* orthorhombic ordered Ga<sub>0.5</sub>Al<sub>0.5</sub>As<sub>0.5</sub>Sb<sub>0.5</sub> (space group Pmc2<sub>1</sub>), +1% biaxial strain in the (100) plane: DFT-HSE06 unit cell dimension a 4.156 Å, lattice constant b 7.295 Å, unit cell dimension c 6.940 Å, crystal density 4.630 g/cm3, mean NN distance 2.528 Å, minimum distance from Sb to its nearest neighbors 2.643 Å
* rhombohedral ordered Mg<sub>0.5</sub>Cd<sub>1.5</sub>SnO<sub>4</sub> (space group R-3m): DFT-r2SCAN unit cell dimension a 6.335 Å, unit cell dimension c 16.00 Å, crystal density 6.511 g/cm3, mean NN distance 2.049 Å
* 3R-tantalum disulphide, +2% biaxial strain in the (0001) plane: r²SCAN+D3(BJ) unit cell dimension a 3.386 Å, unit cell dimension c 18.22 Å, crystal density 6.750 g/cm3, mean NN distance 2.483 Å, minimum distance from S to its nearest neighbors 2.482 Å, maximum first-shell bond length around sulfur 2.485 Å [observed: unstrained TaS2 (3-layer polytype, R3m): a = 3.32, c = 17.94 Å (powder X-ray diffraction); unstrained TaS2 (trigonal): density 7.16 g/cm³ (powder, x-ray diffraction)]
* orthorhombic Ga<sub>2</sub>SeTe<sub>2</sub> (space group Imm2): DFT-r2SCAN unit cell dimension a 4.147 Å, lattice constant b 12.22 Å, unit cell dimension c 5.971 Å, crystal density 5.200 g/cm3, mean NN distance 2.473 Å, minimum distance from Te to its nearest neighbors 2.649 Å
* rhombohedral CrZr<sub>2</sub>N (space group R-3m): DFT-r2SCAN unit cell dimension a 3.226 Å, unit cell dimension c 22.39 Å, crystal density 6.135 g/cm3, mean NN distance 2.467 Å
* tetragonal ZnFe<sub>6</sub>Si (space group P4/mmm): DFT-r2SCAN unit cell dimension a 4.184 Å, unit cell dimension c 5.345 Å, crystal density 7.605 g/cm3, mean NN distance 2.473 Å
* orthorhombic Pt<sub>2</sub>Ta (space group Cmcm): DFT-r2SCAN unit cell dimension a 8.435 Å, lattice constant b 4.809 Å, unit cell dimension c 4.767 Å, crystal density 19.62 g/cm3, mean NN distance 2.718 Å, minimum distance from Pt to its nearest neighbors 2.718 Å [observed: a = 8.403, b = 4.785, c = 4.744 Å (diffraction, on the paper's own axes)]
* NaAgAl2S4 (space group I-4), -1% biaxial strain in the (001) plane: DFT-HSE06 unit cell dimension a 5.891 Å, unit cell dimension c 10.15 Å, crystal density 2.950 g/cm3, mean NN distance 2.353 Å, minimum distance from Na to its nearest neighbors 2.689 Å, maximum first-shell bond length around sodium 2.689 Å
* rhombohedral ordered In<sub>0.375</sub>Ga<sub>0.625</sub>P (space group R3m): DFT-r2SCAN unit cell dimension a 3.973 Å, unit cell dimension c 78.24 Å, crystal density 4.383 g/cm3, mean NN distance 2.392 Å
* monoclinic InGaBAlP<sub>4</sub> (space group Pm): DFT-r2SCAN unit cell dimension a 6.560 Å, lattice constant b 3.767 Å, unit cell dimension c 6.649 Å, crystal density 3.724 g/cm3, mean NN distance 2.205 Å, conventional-cell β 110.0 °
* orthorhombic FeAs<sub>2</sub>O (space group Pmc2<sub>1</sub>): r²SCAN+D3(BJ) unit cell dimension a 3.500 Å, lattice constant b 7.386 Å, unit cell dimension c 5.880 Å, crystal density 4.843 g/cm3, mean NN distance 2.022 Å, minimum distance from O to its nearest neighbors 1.865 Å
* In3N2P (space group P3m1), +3% uniaxial strain along [11-20]: DFT-r2SCAN unit cell dimension a 3.735 Å, unit cell dimension c 18.28 Å, crystal density 5.949 g/cm3, mean NN distance 2.246 Å, minimum distance from In to its nearest neighbors 2.167 Å, maximum first-shell bond length around indium 2.518 Å